Compound  Symmetry  System  experiment  Theory  Remark  Result
MnCo2Ge  Fm-3m  -1.5% biaxial strain in the (001) plane  unstrained MnCo2Ge (Fm-3m): saturation moment per atom = 1.27 μB (low temperature compared to Tc, SQUID magnetometry)  MS-PBEl  -  magnetic moment 1.25 μB per atom
RhPt₆Co₄Fe  Pmm2  -  -  SevenNet-l3i5 (machine-learned potential)  -  ΔE_f -0.10 eV per atom
thiourea (CH₄N₂S)  Pnma  -  -  HSE06+D3  -  electron band mass 1.33 m0
BaCaPt  P4/nmm  -  -  SOGGA  -  cell volume per atom 29.6 Å3/atom
ordered Mg₀.₂₅Cd₀.₇₅Se₀.₂₅Te₀.₇₅  P3m1  ε_biax = -1.2% in the (0001) plane  -  DFT (PBEsol)  -  cell volume per atom 32.0 Å3/atom
AuLi₃I₄  Amm2  in the Li₃AgI₄ lattice  -  hybrid DFT (HSE06)  -  theoretical bandgap energy 2.70 eV
TaW4Co4  I4/mmm  -  -  DFT (PBEsol)  -  density of states within about 0.2 eV of the Fermi energy 1.324 states/eV per atom
IrCo₃N  Pm3̄m  -  -  DFT (PBEsol)  -  cell volume per atom 10.3 Å3/atom
Ba2AgAuTe2F2  P-4m2  -  -  hybrid DFT (HSE06)  -  theoretical density 7.302 g/cm3; ⟨d_NN⟩ 2.779 angstrom; cell parameter a 4.547 angstrom; c-axis length 9.598 angstrom; average Au-site bond length (4 nearest neighbors) 2.876 angstrom
Ga₂Cu₂Sr  P4/nmm  -  -  DFT (PBEsol)  -  ΔE_f -0.29 eV per atom
Ga₃PAs₂  P3̄m1  -  -  r2SCAN+D3(BJ)  -  density of states within about 0.2 eV of the Fermi energy 0.438 states/eV per atom
Al₂Co₄MnCr  R3̄m  -  -  DFT (r2SCAN)  doubtful: it includes the strain energy of another functional's geometry  ΔE_f -0.30 eV per atom
Ru₅Cu₂Ag  Cm  -  -  PET-OMat-S (machine-learned potential)  without LO-TO splitting  maximum zone-center phonon frequency (no LO-TO splitting) 266 cm-1
C₁₄H₄S₁₂  P2₁  uniaxial strain ∥ [100]: -1.6%  unstrained C14H4S12 (P21): volume = 16.21 Å³/atom (210 K, diffraction)  PET-MAD-S 1.6+D3(BJ) (machine-learned potential)  -  cell volume per atom 15.5 Å3/atom
WN  P63/mmc  -  -  DFT-LDA  -  density of states within about 0.2 eV of the Fermi energy 0.516 states/eV per atom
AlFeSc₂C  P4/mmm  at 3 GPa  -  DFT (PBEsol)  -  density of states within about 0.2 eV of the Fermi energy 0.545 states/eV per atom
tetragonal calcium titanate  -  uniaxial strain ∥ [100]: +2.4%  unstrained CaTiO3 (perovskite, orthorhombic, Pnma): refractive index = 2.38 (at 589 nm)  G0W0+BSE  -  binding energy of the lowest zero-momentum exciton 0.481 eV; refractive index at 589 nm including excitonic effects 2.444
SnMg₂Pb₂Se₅  R3m  -  -  DFT (PBEsol)  doubtful: the gap is so narrow that the bands may be inverted  electron band mass 0.24 m0
As5P  -  sheet, +1.5% biaxial strain in its plane  -  DFT (PBEsol)  -  elastic strain energy 4.172 meV/atom; average in-plane stress σ_2D (+ tensile, − compressive) 1.100 N/m
InMnSi  Pnma  -  -  hybrid DFT (HSE06)  -  theoretical density 7.527 g/cm3; ⟨d_NN⟩ 2.473 angstrom; cell parameter a 6.623 angstrom; b 3.238 angstrom; c-axis length 8.141 angstrom; average In-site bond length (14 nearest neighbors) 2.893 angstrom
ordered Mg₀.₂₅Cd₀.₂₅Zn₀.₂₅Hg₀.₂₅Se  Pmm2  -  -  hybrid DFT (HSE06)  -  theoretical lowest direct bandgap 1.567 eV
GeSi5  P-3m1  +2% uniaxial strain along [0001], other dimensions held  -  GFN1-xTB (tight binding)  without LO-TO splitting  maximum zone-center phonon frequency (no LO-TO splitting) 432 cm-1
C₈H₈Sb₂Se₂  C2/c  at 3 GPa  -  HSE06+D3(BJ)  -  density of states within about 0.4 eV of the Fermi energy 0.088 states/eV per atom
magnesium metaborate (MgB₂O₄)  I4/m  -  -  hybrid DFT (HSE06)  -  cell parameter a 5.782 angstrom; c-axis length 4.050 angstrom; theoretical density 2.697 g/cm3; ⟨d_NN⟩ 1.552 angstrom